DFT results

Within hybrid DFT (HSE06), TcBa<sub>2</sub>NaH<sub>6</sub> (Fm-3m, #225) is found to have a calculated smallest valence-to-conduction band separation at the same k-point of 2.42 eV. Within r2SCAN+rVV10, CuKS (P6<sub>3</sub>/mmc, #194) is found to have a calculated energy gap of 0.9 eV. Within r2SCAN+rVV10, MnMgTe<sub>2</sub> (P-4m2, #115) is found to have a magnetic moment of 0.0 μ_B/atom. Within DFT (r2SCAN), Rb2Cd5In3O10 (Pm) is found to have a crystal density of 7.22 g cm⁻³, a formation energy ΔE<sub>cp</sub> relative to the most competing phases of 47 meV/atom, an E<sub>coh</sub> of 3.57 eV atom⁻¹ and a D(E<sub>F</sub>) of 0.05 per eV per atom. ordered Na<sub>0.5</sub>Li<sub>0.5</sub>F (R-3m, #166) was studied in hybrid DFT (HSE06), where its calculated smallest valence-to-conduction band separation at the same k-point equals 9.62 eV. TlOBr (R-3m, #166) was studied in r2SCAN+rVV10, where its mean atomic volume equals 20 A^3/atom. Within DFT (PBE), MnRbCs<sub>2</sub>F<sub>6</sub> (P4/mnc, #128) is found to have a crystal density of 4.17 g cm⁻³, a formation energy ΔE<sub>cp</sub> relative to the most competing phases of 0 meV/atom and an E<sub>coh</sub> of 4.00 eV atom⁻¹. Mg<sub>2</sub>H<sub>13</sub>B<sub>3</sub> (R32, #155) was studied in DFT (r2SCAN), where its mean atomic volume equals 15 A^3/atom. In the lab, SnHgCu2Se4 (I-42m) shows a volume of 24.25 Å³/atom (diffraction). Within r2SCAN+rVV10, stannite SnHgCu<sub>2</sub>Se<sub>4</sub> (I-42m, #121) is found to have a mean atomic volume of 24 A^3/atom. Within r2SCAN+rVV10, BiNa<sub>3</sub> (P6<sub>3</sub>/mmc, #194) is found to have a mean atomic volume of 28 A^3/atom. Within DFT (PBE), Au<sub>3</sub>Ho (Pmma, #51) is found to have a formation energy of -0.7 eV atom⁻¹. SnCsH<sub>3</sub> (R3m, #160) was studied in hybrid DFT (HSE06), where its calculated energy gap equals 2.2 eV. ZrCo6Ga6 (Immm) was studied in DFT (r2SCAN), where its magnetic moment equals 0.0 μ_B/atom. CsK2TaS4 (Cmc21) was studied in DFT (r2SCAN), where its mean atomic volume equals 32 A^3/atom. Within DFT (r2SCAN), Be<sub>2</sub>NaRbF<sub>6</sub> (P-1, #2) is found to have a crystal density of 2.78 g cm⁻³ and an E<sub>coh</sub> of 4.80 eV atom⁻¹. PbRh<sub>4</sub>As<sub>3</sub> (Imm2, #44) was studied in DFT (r2SCAN), where its mean atomic volume equals 17 A^3/atom. Cr<sub>3</sub>GeO<sub>6</sub> (P312, #149) was studied in r2SCAN+U, where its formation energy equals -2.2 eV atom⁻¹. Within r2SCAN+D4, PtOF2 (Cmc21) is found to have a formation energy of -1.1 eV atom⁻¹. Within DFT (r2SCAN), LiReNF5 (P-1) is found to have a mean atomic volume of 14 A^3/atom. Fe<sub>2</sub>BiAcO<sub>6</sub> (R3, #146) was studied in hybrid DFT (HSE06), where its calculated smallest valence-to-conduction band separation at the same k-point equals 3.56 eV. Within DFT (r2SCAN), KCu2ClF5 (Cc) is found to have a mean atomic volume of 16 A^3/atom. AuBiCs<sub>2</sub>Br<sub>6</sub> (Fm-3m, #225) was studied in DFT (r2SCAN), where its formation energy equals -1.2 eV atom⁻¹. Fe<sub>2</sub>MnLi<sub>2</sub>O<sub>5</sub> (P1, #1) was studied in DFT (r2SCAN), where its formation energy ΔE<sub>cp</sub> relative to the most competing phases equals 20 meV/atom. CrLi<sub>2</sub>O<sub>3</sub> (P6<sub>1</sub>22, #178) was studied in r2SCAN+U, where its magnetic moment equals 0.0 μ_B/atom. Within DFT (r2SCAN), PtAc<sub>2</sub>Si<sub>3</sub> (P6/mmm, #191) is found to have a magnetic moment of 0.0 μ_B/atom. Within G₀W₀@r2SCAN, GaLiS<sub>2</sub> (I-42d, #122) is found to have an offset of the lowest direct bandgap above the fundamental bandgap in one-shot GW before excitonic corrections of 0.00 eV. When Sm2O2Se (P-3m1) is measured, the volume is 18.36 Å³/atom (diffraction). Within DFT (r2SCAN), Sm<sub>2</sub>O<sub>2</sub>Se (P-3m1, #164) is found to have a mean atomic volume of 19 A^3/atom. Mn<sub>4</sub>Rb<sub>3</sub>F<sub>12</sub> (P4/mmm, #123) (element: Rb, temperature: 800, vacancies: 0) was studied in PET-OMat, by classical dynamics (remark: an upper limit), where its log10 of the Rb tracer diffusivity (or its upper bound) at 800 K in the defect-free crystal from universal MLIP molecular dynamics equals -7.65 cm²/s. Within DFT (r2SCAN), NaKSO<sub>4</sub> (P3m1, #156) is found to have a crystal density of 2.73 g cm⁻³, a formation energy ΔE<sub>cp</sub> relative to the most competing phases of 15 meV/atom and an E<sub>coh</sub> of 4.30 eV atom⁻¹. Within DD-RSH-CAM with spin-orbit coupling, TlPF<sub>6</sub>Ar<sub>2</sub> (Fm-3m, #225) is found to have a calculated DD-RSH-CAM minimum direct gap minus fundamental gap of 0.14 eV. Within DFT (r2SCAN), Sc3In3TeO12 (R3) is found to have a calculated smallest valence-to-conduction band separation at the same k-point of 3.29 eV. FeMn<sub>2</sub>Sb<sub>2</sub> (Pnma, #62) was studied in DFT (r2SCAN), where its magnetic moment equals 0.0 μ_B/atom.